Simulation summary

According to a calculation of Ce³⁺'s light (r2SCAN+U ΔSCF and a learned potential's force constants), FLa₂LuMgO₉Si₂ [P1] has a width of each of the two Ce³⁺ emission bands at room temperature of 214 meV.
According to a calculation of Ce³⁺'s light (PBEsol ΔSCF and a learned potential's force constants), BaGd₄O₁₃Si₃ [P6₃] (site: Gd2) has a width of each of the two Ce³⁺ emission bands at room temperature of 269 meV.